DFT results

| crystal | space group | system | experiment | functional | remark | result |
|---|---|---|---|---|---|---|
| TaNb2C3 | P-6m2 | - | - | PET-OMAD-S (machine-learned potential) | - | arithmetic mean of the Voigt and Reuss shear moduli 116.9 GPa; isotropic Young's modulus in the Voigt–Reuss–Hill (VRH) scheme 305.6 GPa; single-crystal elastic constant C11 429.0 GPa; single-crystal elastic constant C12 148.5 GPa; single-crystal elastic constant C13 159.9 GPa; single-crystal elastic constant C33 609.3 GPa |
| ZrSiO4 | F-43m | - | ZrSiO4 (zircon, I41/amd): shear modulus 109 GPa (single crystal, 298 K, isotropic average, nonmetamict), Young's modulus 210 GPa | r2SCAN | - | arithmetic mean of the Voigt and Reuss shear moduli 20.93 GPa; isotropic Young's modulus in the Voigt–Reuss–Hill (VRH) scheme 59.05 GPa; single-crystal elastic constant C11 128.9 GPa; single-crystal elastic constant C12 101.2 GPa; single-crystal elastic constant C44 27.62 GPa |
| In3GaAs4 | P-43m | - | - | PBE | doubtful | arithmetic mean of the Voigt and Reuss shear moduli 21.03 GPa; isotropic Young's modulus in the Voigt–Reuss–Hill (VRH) scheme 55.48 GPa; single-crystal elastic constant C11 71.44 GPa; single-crystal elastic constant C12 40.93 GPa; single-crystal elastic constant C44 26.08 GPa; Poisson's ratio (Voigt–Reuss–Hill average) 0.319 |
| AlAs (aluminum arsenide) | No. 205 | - | AlAs (F-43m): shear modulus 44 GPa, Young's modulus 116 GPa; AlAs (zincblende, F-43m): Poisson's ratio 0.3 | MACE-MPA-0 (machine-learned potential) | - | arithmetic mean of the Voigt and Reuss shear moduli 34.55 GPa; isotropic Young's modulus in the Voigt–Reuss–Hill (VRH) scheme 87.51 GPa; single-crystal elastic constant C11 104.0 GPa; single-crystal elastic constant C12 41.68 GPa; single-crystal elastic constant C44 37.03 GPa; Poisson's ratio (Voigt–Reuss–Hill average) 0.266 |
| NiCuIn2 | P2/m | - | - | MACE-MPA-0 (machine-learned potential) | - | arithmetic mean of the Voigt and Reuss shear moduli 38.93 GPa; isotropic Young's modulus in the Voigt–Reuss–Hill (VRH) scheme 101.0 GPa; Poisson's ratio (Voigt–Reuss–Hill average) 0.297; polycrystalline longitudinal elastic wave velocity vl 4.118 km s⁻¹; S-wave velocity of the polycrystalline material 2.211 km s⁻¹; elastic Debye temperature θD 278.7 K |
| Cu3Zn2S5 | No. 139 | - | - | SevenNet-l3i5 (machine-learned potential) | - | arithmetic mean of the Voigt and Reuss shear moduli 28.67 GPa; isotropic Young's modulus in the Voigt–Reuss–Hill (VRH) scheme 77.92 GPa; single-crystal elastic constant C11 131.6 GPa; single-crystal elastic constant C12 69.26 GPa; single-crystal elastic constant C13 74.42 GPa; single-crystal elastic constant C33 129.8 GPa |
| KLaNb2O6 | No. 123 | - | - | SevenNet-l3i5 (machine-learned potential) | - | arithmetic mean of the Voigt and Reuss shear moduli 66.37 GPa; isotropic Young's modulus in the Voigt–Reuss–Hill (VRH) scheme 175.8 GPa; Poisson's ratio (Voigt–Reuss–Hill average) 0.325; polycrystalline longitudinal elastic wave velocity vl 6.754 km s⁻¹; S-wave velocity of the polycrystalline material 3.442 km s⁻¹; elastic Debye temperature θD 480.7 K |
| Fe3Ni2Co3Ga2 | No. 99 | - | - | MACE-MPA-0 (machine-learned potential) | - | arithmetic mean of the Voigt and Reuss shear moduli 77.14 GPa; isotropic Young's modulus in the Voigt–Reuss–Hill (VRH) scheme 201.9 GPa; single-crystal elastic constant C11 225.9 GPa; single-crystal elastic constant C12 151.1 GPa; single-crystal elastic constant C13 150.8 GPa; single-crystal elastic constant C33 226.9 GPa |
| BaSrHgAs2 | P3m1 | - | - | PBEsol | - | arithmetic mean of the Voigt and Reuss shear moduli 18.19 GPa; isotropic Young's modulus in the Voigt–Reuss–Hill (VRH) scheme 47.69 GPa; single-crystal elastic constant C11 73.56 GPa; single-crystal elastic constant C12 37.27 GPa; single-crystal elastic constant C13 30.76 GPa; single-crystal elastic constant C33 47.34 GPa |
| ordered GaP0.5As0.5 | No. 156 | same cell size and shape as In2PAs | - | PBEsol | doubtful | arithmetic mean of the Voigt and Reuss shear moduli 31.54 GPa; isotropic Young's modulus in the Voigt–Reuss–Hill (VRH) scheme 62.82 GPa; single-crystal elastic constant C11 64.20 GPa; single-crystal elastic constant C12 2.03 GPa; single-crystal elastic constant C13 -4.60 GPa; single-crystal elastic constant C33 72.80 GPa |
| Sn3SiO8 | Immm | - | - | MACE-MPA-0 (machine-learned potential) | - | arithmetic mean of the Voigt and Reuss shear moduli 90.54 GPa; isotropic Young's modulus in the Voigt–Reuss–Hill (VRH) scheme 234.1 GPa; Poisson's ratio (Voigt–Reuss–Hill average) 0.293; polycrystalline longitudinal elastic wave velocity vl 7.045 km s⁻¹; S-wave velocity of the polycrystalline material 3.812 km s⁻¹; elastic Debye temperature θD 563.2 K |
| CuTaO3 | No. 167 | - | - | PBE | - | arithmetic mean of the Voigt and Reuss shear moduli 63.13 GPa; isotropic Young's modulus in the Voigt–Reuss–Hill (VRH) scheme 172.6 GPa; highest zone-center phonon frequency of the computed cell 809.6 cm^-1; Poisson's ratio (Voigt–Reuss–Hill average) 0.367; polycrystalline longitudinal elastic wave velocity vl 5.912 km s⁻¹; S-wave velocity of the polycrystalline material 2.713 km s⁻¹ |
| TiTaCSi | R3m | - | - | MACE-MPA-0 (machine-learned potential) | - | arithmetic mean of the Voigt and Reuss shear moduli 60.46 GPa; isotropic Young's modulus in the Voigt–Reuss–Hill (VRH) scheme 161.7 GPa; single-crystal elastic constant C11 291.0 GPa; single-crystal elastic constant C12 137.0 GPa; single-crystal elastic constant C13 121.0 GPa; single-crystal elastic constant C33 190.9 GPa |
| AuInSeTe | No. 160 | - | - | SevenNet-0 (machine-learned potential) | - | arithmetic mean of the Voigt and Reuss shear moduli 6.83 GPa; isotropic Young's modulus in the Voigt–Reuss–Hill (VRH) scheme 18.73 GPa; single-crystal elastic constant C11 47.80 GPa; single-crystal elastic constant C12 27.93 GPa; single-crystal elastic constant C13 12.56 GPa; single-crystal elastic constant C33 28.82 GPa |
| ScTaH2 | No. 47 | - | - | PET-MAD-S 1.6 (machine-learned potential) | - | arithmetic mean of the Voigt and Reuss shear moduli 66.95 GPa; isotropic Young's modulus in the Voigt–Reuss–Hill (VRH) scheme 169.7 GPa; Poisson's ratio (Voigt–Reuss–Hill average) 0.268; polycrystalline longitudinal elastic wave velocity vl 5.019 km s⁻¹; S-wave velocity of the polycrystalline material 2.827 km s⁻¹; elastic Debye temperature θD 417.3 K |
| Cu2O | Pn-3m | - | shear modulus 10.35 GPa (Cu2O type, Hill average from single-crystal elastic constants, ultrasonic pulse), Young's modulus 30.12 GPa (cuprite, 293 K), C11 121 GPa (cuprite, simple cubic, quoted earlier experiment), C12 105 GPa (cuprite, simple cubic, quoted earlier experiment), C44 12.1 GPa (pulse-echo) | PBE+D3(BJ) | - | arithmetic mean of the Voigt and Reuss shear moduli 4.89 GPa; isotropic Young's modulus in the Voigt–Reuss–Hill (VRH) scheme 14.46 GPa; single-crystal elastic constant C11 124.1 GPa; single-crystal elastic constant C12 111.7 GPa; single-crystal elastic constant C44 4.17 GPa |
| MgTa11Si8 | No. 83 | - | - | PET-OMat-S (machine-learned potential) | - | arithmetic mean of the Voigt and Reuss shear moduli 106.0 GPa; isotropic Young's modulus in the Voigt–Reuss–Hill (VRH) scheme 268.1 GPa; single-crystal elastic constant C11 326.8 GPa; single-crystal elastic constant C12 122.2 GPa; single-crystal elastic constant C13 128.2 GPa; single-crystal elastic constant C33 297.9 GPa |
| rhombohedral Bi2Se3 | R-3m | - | Bi2Se3 (R-3m): Young's modulus 58.6 GPa (film, polycrystalline, (00l)-textured, nanoindentation) | PET-OMat-S+D3(BJ) (machine-learned potential) | - | arithmetic mean of the Voigt and Reuss shear moduli 19.47 GPa; isotropic Young's modulus in the Voigt–Reuss–Hill (VRH) scheme 49.99 GPa; single-crystal elastic constant C11 77.44 GPa; single-crystal elastic constant C12 24.49 GPa; single-crystal elastic constant C13 25.61 GPa; single-crystal elastic constant C33 48.51 GPa |
| In2Al2GaP5 | No. 5 | - | - | PET-OMat-S (machine-learned potential) | - | arithmetic mean of the Voigt and Reuss shear moduli 40.56 GPa; isotropic Young's modulus in the Voigt–Reuss–Hill (VRH) scheme 102.4 GPa |
| Ca2Y2CBi2 | No. 187 | - | - | PET-MAD-S 1.6 (machine-learned potential) | - | arithmetic mean of the Voigt and Reuss shear moduli 23.68 GPa; isotropic Young's modulus in the Voigt–Reuss–Hill (VRH) scheme 60.93 GPa; single-crystal elastic constant C11 69.27 GPa; single-crystal elastic constant C12 36.15 GPa; single-crystal elastic constant C13 32.42 GPa; single-crystal elastic constant C33 89.25 GPa |
| SiGe | I-4m2 | - | - | Tersoff (force field) | - | arithmetic mean of the Voigt and Reuss shear moduli 55.49 GPa; isotropic Young's modulus in the Voigt–Reuss–Hill (VRH) scheme 137.1 GPa; single-crystal elastic constant C11 168.8 GPa; single-crystal elastic constant C12 31.77 GPa; single-crystal elastic constant C13 59.20 GPa; single-crystal elastic constant C33 138.4 GPa |
| YS (yttrium monosulfide) | No. 225 | same cell size and shape as LaS | unstrained YS (Fm-3m): shear modulus 48.88 GPa (single crystal, isotropic average of ultrasonic single-crystal elastic constants), Young's modulus 125.5 GPa (single crystal, isotropic average of ultrasonic single-crystal elastic constants), C11 250 GPa, C12 20 GPa, C44 30 GPa; unstrained YS (NaCl type, Fm-3m): Poisson's ratio 0.284 (polycrystal) | PET-MAD-S 1.6 (machine-learned potential) | - | arithmetic mean of the Voigt and Reuss shear moduli 31.89 GPa; isotropic Young's modulus in the Voigt–Reuss–Hill (VRH) scheme 76.18 GPa; single-crystal elastic constant C11 92.30 GPa; single-crystal elastic constant C12 16.17 GPa; single-crystal elastic constant C44 28.33 GPa; Poisson's ratio (Voigt–Reuss–Hill average) 0.194 |
| ordered Sc0.5Ga0.5N | No. 156 | - | - | PET-OMAD-S (machine-learned potential) | - | arithmetic mean of the Voigt and Reuss shear moduli 58.96 GPa; isotropic Young's modulus in the Voigt–Reuss–Hill (VRH) scheme 157.0 GPa; single-crystal elastic constant C11 247.2 GPa; single-crystal elastic constant C12 110.1 GPa; single-crystal elastic constant C13 118.8 GPa; single-crystal elastic constant C33 208.7 GPa |
| Co2NCl | No. 115 | - | - | PBEsol | - | arithmetic mean of the Voigt and Reuss shear moduli 31.06 GPa; isotropic Young's modulus in the Voigt–Reuss–Hill (VRH) scheme 86.33 GPa; single-crystal elastic constant C11 234.5 GPa; single-crystal elastic constant C12 41.05 GPa; single-crystal elastic constant C13 94.23 GPa; single-crystal elastic constant C33 263.2 GPa |